{"formula": "InPb3", "sg": "Fm-3m", "xc": "LAK", "remark": "doubtful", "⟨vF⟩ [10⁵ m/s]": 9.303}
{"formula": "In2Ga3N5", "sg": "C2", "case": "-3% uniaxial strain along [010]", "xc": "PBEsol", "remark": "doubtful", "uniaxial stress (+ tensile, − compressive) [GPa]": -3.607}
{"formula": "monoclinic TaNbN₂", "sg": "Pm, #6", "xc": "PW91", "remark": "doubtful: it includes the strain energy of another functional's geometry", "E_f [eV/atom]": -1.19}
{"formula": "monoclinic AuCu₃Sn₄", "sg": "P2/m, #10", "xc": "RPBE", "N(E) within ~0.2 eV of EF [states/eV per atom]": 0.355}
{"formula": "monoclinic Ti₅MoIr₆", "sg": "Pm, #6", "case": "-0.75% biaxial strain in the (010) plane", "xc": "PBEsol", "unit-cell parameter a [Å]": 5.367, "lattice parameter b [Å]": 4.461, "c-axis lattice parameter [Å]": 7.365, "crystal density [g cm⁻³]": 14.15, "mean nearest-neighbor separation [Å]": 2.593, "shortest Mo–neighbor distance in the first coordination shell [Å]": 2.594}
{"formula": "rhombohedral Ge₃Si₃N₈", "sg": "R3, #146", "xc": "LDA", "average electron effective mass [m₀]": 0.38}
{"formula": "rock-salt TiC", "sg": "Fm-3m", "xc": "LAK", "N(E) within ~0.2 eV of EF [states/eV per atom]": 0.120}
{"formula": "hexagonal CaPt₅", "sg": "P6/mmm, #191", "case": "-1% biaxial strain in the (11-20) plane", "xc": "PBEsol", "N(E) within ~0.2 eV of EF [states/eV per atom]": 0.560, "strain energy [meV atom⁻¹]": 4.181, "⟨σ∥⟩ (tension positive) [GPa]": -3.631}
{"formula": "cubic vanadium(IV) carbide", "measured": "shear modulus = 157 GPa (298 K), Young's modulus = 430 GPa (polycrystal, ultrasonic), Poisson's ratio = 0.22 (cubic)", "xc": "MACE-MPA-0 (machine-learned potential)", "polycrystalline shear modulus in the Voigt-Reuss-Hill approximation [GPa]": 197.2, "VRH Young's modulus [GPa]": 498.3, "second-order elastic constant C11 [GPa]": 716.0, "second-order elastic constant C12 [GPa]": 169.3, "second-order elastic constant C44 [GPa]": 158.1, "Poisson's ratio (Hill)": 0.264}
{"formula": "rhombohedral AgLiSb₂F₁₂", "sg": "R3̄m, #166", "xc": "HSE06@PBE", "calculated minimum direct energy gap [eV]": 3.845}
{"formula": "BiInSb2Se6", "sg": "R3m", "case": "at 2 GPa", "xc": "PBE+D3(BJ)", "calculated minimum direct energy gap [eV]": 0.176}
{"formula": "trigonal Ga₄Se₃S", "sg": "P3m1, #156", "case": "P3m1 order with 0% unlike pairs", "xc": "PET-MAD-S 1.6+D3(BJ) (machine-learned potential)", "E_f [eV/atom]": -0.72}
{"formula": "GeSi4C4Sn", "sg": "P3m1", "case": "-2% biaxial strain in the (10-10) plane", "xc": "GFN1-xTB (tight binding)", "N(E) within ~0.2 eV of EF [states/eV per atom]": 0.049, "strain energy [meV atom⁻¹]": 11.68, "⟨σ∥⟩ (tension positive) [GPa]": -7.122}
{"formula": "cubic strontium zirconium trioxide", "xc": "PET-OMat-S (machine-learned potential)", "polycrystalline longitudinal sound velocity [km s⁻¹]": 7.232, "transverse acoustic velocity vT in polycrystalline form [km s⁻¹]": 4.143, "Debye temperature derived from elastic moduli [K]": 561.5}
{"formula": "tetragonal MnPdCo₂", "sg": "P4mm, #99", "xc": "r2SCAN", "N(E) within ~0.2 eV of EF [states/eV per atom]": 0.788, "spin polarization near EF [%]": -52.79, "largest atomic spin magnetic moment [μ_B]": 3.688}
{"formula": "monoclinic Sn₂Pb₃SeTe₄", "sg": "Cm, #8", "xc": "PBEsol", "E_f [eV/atom]": -0.36}
{"formula": "cubic barium ferroniobate (Ba₂FeNbO₆)", "sg": "Fm3̄m, #225", "xc": "HSE06", "calculated band-gap energy [eV]": 2.60}
{"formula": "rhombohedral InAlO₃", "sg": "R32, #155", "xc": "mBJ", "average electron effective mass [m₀]": 0.35}
{"formula": "Mg3ZnO4", "sg": "C2/m", "case": "-1.2% biaxial strain in the (001) plane", "xc": "vdW-DF-C09", "remark": "doubtful", "hole eff. mass (directional harmonic avg.) [m₀]": 1.221}
{"formula": "Ru3Pt", "sg": "P-6m2", "xc": "PBEsol", "unit-cell parameter a [Å]": 2.707, "c-axis lattice parameter [Å]": 17.32, "crystal density [g cm⁻³]": 15.05, "mean nearest-neighbor separation [Å]": 2.637, "shortest Pt–neighbor distance in the first coordination shell [Å]": 2.707, "maximum first-shell Pt–neighbour separation r_max [Å]": 2.750}
{"formula": "rhombohedral PdHfO₃", "sg": "R3̄, #148", "case": "+2% uniaxial strain along [0001]", "xc": "PBE", "N(E) within ~0.2 eV of EF [states/eV per atom]": 1.067, "strain energy [meV atom⁻¹]": 1.806, "uniaxial stress (+ tensile, − compressive) [GPa]": 2.334}
{"formula": "tetragonal Ba₂ZrPbO₆", "sg": "P4/mmm, #123", "case": "-1.5% uniaxial strain along [001]", "xc": "PET-OMAD-S+D3(BJ) (machine-learned potential)", "strain energy [meV atom⁻¹]": 2.682, "uniaxial stress (+ tensile, − compressive) [GPa]": -3.932}
{"formula": "Th2CeO6", "sg": "Immm", "case": "-0.8% uniaxial strain along [001]", "xc": "PBEsol", "remark": "doubtful", "average electron effective mass [m₀]": 8.22}
{"formula": "rhombohedral LaAlO3", "sg": "R-3c", "case": "+0.8% uniaxial strain along [1-100]", "measured": "unstrained LaAlO3 (R-3c): volume = 11.05 Å³/atom (diffraction)", "xc": "LDA", "mean atomic volume [A^3/atom]": 10.6}
{"formula": "PbCdF4", "sg": "P4/mmm", "xc": "PBE", "lowest ω_opt(Γ) (< 0 if imaginary) [cm^-1]": 74.29}
{"formula": "tungsten(IV) telluride (WTe₂)", "case": "2D sheet, +1.6% uniaxial strain in its plane, at right angles to a shortest lattice vector, other dimensions held", "xc": "PBEsol", "ionisation energy [eV]": 4.79}
{"formula": "HfZrSnO6", "sg": "P3m1", "case": "at 7.5 GPa", "xc": "PBE", "mean atomic volume [A^3/atom]": 10.8}
{"formula": "kappa-AlCo3C", "sg": "Pm-3m", "xc": "PBEsol", "remark": "doubtful", "N(E) within ~0.2 eV of EF [states/eV per atom]": 0.530}
{"formula": "hexagonal Zr₁₀Al₃Sb₃", "sg": "P6̄2m, #189", "case": "+2.4% biaxial strain in the (0001) plane, other dimensions held", "xc": "PBE", "mean nearest-neighbor separation [Å]": 2.907, "shortest Sb–neighbor distance in the first coordination shell [Å]": 2.968, "maximum first-shell Sb–neighbour separation r_max [Å]": 3.415}
{"formula": "tetragonal RbNaHI", "sg": "P4mm, #99", "case": "+2% uniaxial strain along [001]", "xc": "PBE", "strain energy [meV atom⁻¹]": 0.899, "uniaxial stress (+ tensile, − compressive) [GPa]": 0.420}
{"formula": "monoclinic Cr₃SnO₈", "sg": "C2/m, #12", "xc": "PBEsol", "shortest Sn–neighbor distance in the first coordination shell [Å]": 2.032, "maximum first-shell Sn–neighbour separation r_max [Å]": 2.056}
{"formula": "Co2Pd", "sg": "P-3m1", "case": "-1.5% uniaxial strain along [0001]", "xc": "LDA", "magnetization M [μB/atom]": 1.24}